{"compound": "ZrTiSe4", "space_group": "P2/m", "method": "LDA (VWN)", "density of states within about 0.2 eV of the Fermi energy [states/eV per atom]": 0.233}
{"compound": "WRuO4", "space_group": "Cmmm", "method": "r²SCAN", "density of states within about 0.2 eV of the Fermi energy [states/eV per atom]": 0.379}
{"compound": "gamma′-Ni3Al", "space_group": "Pm-3m", "method": "optB88-vdW", "density of states within about 0.2 eV of the Fermi energy [states/eV per atom]": 0.909, "mean magnitude of the group velocity on the Fermi surface [10⁵ m/s]": 2.378, "spin polarization near the Fermi level [%]": -37.37, "maximum local spin moment [μ_B]": 0.226, "experiment": "ordered moment = 0.075 μB (cubic Cu3Au type (L1_2), for Ni, magnetisation)"}
{"compound": "rutile-type ruthenium dioxide", "method": "vdW-DF-C09", "density of states within about 0.2 eV of the Fermi energy [states/eV per atom]": 0.549}
{"compound": "α-diplatinum silicide", "system": "(1 0 1) facet, film 13.1 angstroms in thickness", "method": "PBEsol", "density of states within about 0.2 eV of the Fermi energy [states/eV per atom]": 0.268}
{"compound": "titanium", "system": "(10-10) slab, thickness t ≈ 13 Å", "method": "PBE", "density of states within about 0.2 eV of the Fermi energy [states/eV per atom]": 1.571}
{"compound": "ordered Ge0.25Si0.75", "space_group": "C2", "system": "(1 0 0) facet, 13.5 Å slab, dangling bonds saturated with H", "method": "PBE", "remark": "doubtful", "density of states within about 0.2 eV of the Fermi energy [states/eV per atom]": 0.033}
{"compound": "face-centered cubic palladium", "system": "(0 0 1) facet, film 5.9 angstroms in thickness", "method": "PBE", "density of states within about 0.2 eV of the Fermi energy [states/eV per atom]": 2.339}
{"compound": "1H-CaAlSi", "space_group": "P-6m2", "system": "(11-20) surface, 8.4 Å film", "method": "PBE", "density of states within about 0.2 eV of the Fermi energy [states/eV per atom]": 0.526}
{"compound": "CoNiSi4", "space_group": "I41/amd", "system": "(1 1 0) facet, film 7.6 angstroms in thickness", "method": "PBEsol", "density of states within about 0.2 eV of the Fermi energy [states/eV per atom]": 0.380}
{"compound": "orthorhombic platinum silicide", "space_group": "Pnma", "system": "(1 0 0) facet, film 8.4 angstroms in thickness", "method": "optB88-vdW", "density of states within about 0.2 eV of the Fermi energy [states/eV per atom]": 0.329}
{"compound": "3R-niobium disulfide", "system": "nanosheet, 4 layers thick", "method": "PBE+D3(BJ)", "density of states within about 0.2 eV of the Fermi energy [states/eV per atom]": 0.852}